revPBE gives L12 PtFe₃ a cell volume per atom of 13.3 A^3/atom. As measured, PtFe3 (Pm-3m) has a volume of 14.49 Å³/atom (diffraction).
r²SCAN gives CsHgBr₃ [Pm3̄m, cubic] (-3% axial strain in the [111] direction) a cell volume per atom of 35.0 A^3/atom. As measured, unstrained CsHgBr3 (Pm-3m) has a volume of 38.42 Å³/atom (diffraction).
GGA-PBE gives rock-salt NaBr [Fm3̄m, cubic] a cell volume per atom of 27.7 A^3/atom. Measurements on it find a volume of 26.65 Å³/atom (305 K, diffraction).
PET-OMAD-S (machine-learned potential) predicts that SnPbSeTe [P4/mmm] has a cell volume per atom of 30.0 A^3/atom.
r²SCAN+rVV10 gives Ba2SnGeF8 [P4mm] a cell volume per atom of 16.1 A^3/atom.
PBE+U predicts that GdNi₂Ga₁₀ [Cmcm, orthorhombic] has a cell volume per atom of 16.8 A^3/atom.
r²SCAN predicts that Ru₂FeV [Fm3̄m, cubic] has a cell volume per atom of 13.3 A^3/atom.
AM05 gives MoZrN₂ [P4/mmm, tetragonal] a cell volume per atom of 10.8 A^3/atom.
PW91 gives Sn [I4/mmm] a cell volume per atom of 39.0 A^3/atom. In experiments on Sn (I41/amd), the volume is 27.05 Å³/atom (diffraction).
GGA-PBE predicts that ZrTa₂NbN₄ [Cmmm, orthorhombic] (pressurized to 1.5 GPa) has a cell volume per atom of 11.0 A^3/atom.
MACE-MPA-0 (machine-learned potential) gives GeTi₃O₈ [C2, monoclinic] a cell volume per atom of 21.3 A^3/atom.
optB88-vdW predicts that Sr₂NbSnO₆ [I4/m, tetragonal] has a cell volume per atom of 14.2 A^3/atom.
optB88-vdW gives Ge₅Si₃ [Cm, monoclinic] ((001) biaxial strain, ε = +2%) a cell volume per atom of 23.2 A^3/atom.
DFT-LDA predicts that InCl [Cmcm, orthorhombic] has a cell volume per atom of 26.2 A^3/atom. In the lab, InCl (P213) shows a volume of 29.56 Å³/atom (diffraction).
GGA-PBEsol predicts that PdPtSi [P6̄2m, hexagonal] has a cell volume per atom of 14.2 A^3/atom.
PET-OMAD-S (machine-learned potential) gives SiSn [Imm2] a cell volume per atom of 28.3 A^3/atom.
r²SCAN predicts that MgY₂O₄ [I4/mmm, tetragonal] (pressurized to 8 GPa) has a cell volume per atom of 11.4 A^3/atom.
r²SCAN predicts that CdZn₃SeTe₃ [P3m1, trigonal] has a cell volume per atom of 28.7 A^3/atom.
PET-OMat-S (machine-learned potential) predicts that Li₃Co₄O₄F₃ [I4/mmm, tetragonal] ((001) biaxial strain, ε = -2%) has a cell volume per atom of 9.2 A^3/atom.
revPBE+D3(BJ) predicts that LaGa₂ [P6/mmm, hexagonal] ((0001) biaxial strain, ε = +0.5%) has a cell volume per atom of 23.2 A^3/atom. As measured, unstrained LaGa2 (P6/mmm) has a volume of 23.72 Å³/atom (293 K, diffraction).
PBE+D3 gives wurtzite HgTe (optimized starting from the Cmc2_1 phase) a cell volume per atom of 35.4 A^3/atom. Measurements on HgTe (F-43m) find a volume of 33.70 Å³/atom (diffraction).
PET-OMAD-S+D3(BJ) (machine-learned potential) predicts that ScIn₂GaN₄ [P3m1, trigonal] (pressurized to 2.5 GPa) has a cell volume per atom of 13.6 A^3/atom.
r²SCAN gives Cd2Bi2S4IBr [Cm] a cell volume per atom of 26.5 A^3/atom.
PET-OMat-S (machine-learned potential) gives LaYGa₂O₆ [P4/mmm, tetragonal] a cell volume per atom of 11.6 A^3/atom.